Calculated properties

GGA-PBE predicts that the Nb_Ti defect in HfTiO4 [Pmma, no. 51] (1 in every 4 substituted) has an energy of substitution of 1.26 eV.

LDA predicts that Nb5VN6 [P-6, no. 174] has a ΔE_f of -1.52 eV per atom.

PBE+D3 predicts that a neutral N vacancy (site 6 of 8) in GeSi5N8 [Pm] (28-atom cell, from the pure elements) (remark: doubtful: it includes the strain energy of another functional's geometry) has a formation energy of 5.45 eV.

GGA-PBE gives the (001) surface of B27-TiB (film 6.8 angstroms in thickness) (remark: doubtful: it includes the strain energy of another functional's geometry) a surface formation energy of 3.11 J/m^2.

LDA predicts that the (010) surface of TaNbAs4 [Cm, no. 8] (film 10.1 angstroms in thickness) has a workfunction of 4.77 eV.

LDA gives the (110) surface of chalcopyrite CuInTe2 (film 6.5 angstroms in thickness) an electron affinity of 4.81 eV.

PET-MAD-S 1.6 (machine-learned potential) gives the V_S^{×} defect (next to 3 Mo) in MoWS4 [P-6m2, no. 187] ((0001) biaxial strain ε = +1.6%, 24-atom cell, relative to the pure elements) (remark: doubtful: it includes the strain energy of another functional's geometry) a formation energy of 3.02 eV.

GGA-PBEsol gives the (11-20) surface of In2Ga3PAs4 [R3m, no. 160] (film 6.1 angstroms in thickness) an ionization potential of 5.05 eV.

SevenNet-0 (machine-learned potential) predicts that AlBN2 [P3m1, no. 156] has a V/N of 8.2 A^3/atom.

LDA gives the (0001) surface of Au3Mg2 [P-3m1, no. 164] (film 11.2 angstroms in thickness) (remark: doubtful) an average DOS within approximately ±0.2 eV of the Fermi level of 0.347 states/eV per atom.

HSE06@PBE predicts that a freestanding sheet of skippenite (Bi2Se2Te) (N = 3 layers) has an ionization potential of 5.68 eV.

rev-vdW-DF2 gives the O_i^{×} defect in SnGeO2 [P4/nmm, no. 129] (supercell of 32 atoms) a max. displacement of host atoms of 0.311 angstrom.

PBE+D3(BJ) predicts that Hf2TeSe3 [P-3m1] has an elastic stiffness constant C33 of 43.42 GPa, an elastic stiffness constant C44 of 14.57 GPa and a ν_VRH of 0.198.

When unstrained InTe (I4/mcm) is measured, the band gap is 0.22 eV (polycrystal, optical absorption). SCAN predicts that InTe [R3m, no. 160] (ε_biaxial = +1.2%, strain plane (0001)) has a theoretical maximum gap around the Fermi energy of 0.217 eV and a theoretical HOMO-LUMO energy gap ΔE_HL of 0.217 eV.

PET-OMAD-S (machine-learned potential) gives the Hg_Li defect in LiBGeO4 [I-4, no. 82] (biaxial ε_∥ = -1.2% on (001), doping level 1/8) an energy of substitution of 5.29 eV.

GGA-PBEsol gives the (001) surface of rocksalt TiN [Fm-3m, no. 225] (film 10.6 angstroms in thickness) (remark: doubtful: it includes the strain energy of another functional's geometry) a surface formation energy of 1.54 J/m^2.

In the lab, Si2N2O (Cmc21) shows a formation enthalpy of -925 kJ/mol (sinoite, 298.15 K). RPBE gives Si2N2O [Cmc21] (remark: doubtful: it includes the strain energy of another functional's geometry) a ΔE_f of -1.35 eV per atom.

GGA-PBE predicts that the (010) surface of MoGeSi [P21/m, no. 11] (film 3.4 angstroms in thickness) has an average DOS within approximately ±0.2 eV of the Fermi level of 0.570 states/eV per atom.

Experimentally, BP (F-43m) has a volume of 11.77 Å³/atom (diffraction). GGA-PBE gives zinc-blende BP [F-43m] a V/N of 11.8 A^3/atom.

r²SCAN predicts that the Li_Ta^{×} defect in Li2TaNbO6 [R3, no. 146] (supercell of 40 atoms) has an average outward displacement of the defect's nearest neighbors of 0.077 angstrom and a max. displacement of host atoms of 0.160 angstrom.

GGA-PBE gives Ta3Nb4VC8 [Cm, no. 8] a theoretical energy gap of 0.00 eV.

r²SCAN predicts that Li6VCl8 [Fm-3m] has a magnetic moment per atom of 0.20 μ_B/atom.

r2SCAN+SOC gives the Al_Ge defect (site 3 of 3) in Ni4SiGe3 [Pm, no. 6] (doped with 16.7% aluminum) an average DOS within approximately ±0.4 eV of the Fermi level of 0.281 states/eV per atom.

HSE06@PBE gives the (11-20) surface of In3P2As [P3m1, no. 156] (film 8.4 angstroms in thickness) an ionization potential of 5.50 eV.

GGA-PBEsol predicts that a neutral vanadium antisite on the yttrium site in zircon-type YVO4 (36-atom supercell, referenced to the pure elements) has a formation energy of 6.11 eV.

GGA-PBE predicts that the (11-20) surface of SrGaAl2Si [P-3m1] (8.4 Å film) has a surface formation energy of 0.75 J/m^2.

PET-MAD-S 1.6 (machine-learned potential) predicts that the V_Li^{×} defect in LiPt [Pm-3m, no. 221] (Pt-rich case, periodic cell with 32 atoms) has a formation energy of 0.91 eV.

GGA-PBEsol predicts that the Ge_Ga defect in Sc2InGaO6 [R3, no. 146] (1 in every 4 substituted) has an energy of substitution of 2.23 eV.

GGA-PBE gives a neutral O interstitial in Sr2CuAsO6 [Fm-3m] (40-atom cell, from the pure elements) (remark: doubtful: it includes the strain energy of another functional's geometry) a formation energy of 3.29 eV.

GGA-PBEsol gives the (100) surface of TaW2Mo2 [C2/m] (6.5 Å film) a workfunction of 4.39 eV.

PBE+D3 gives TlGaSeTe [R3m] a theoretical energy gap of 0.00 eV.

MEAM (force field) predicts that Pd5Ni [P-3m1, no. 164] has a K_0 of 193 GPa.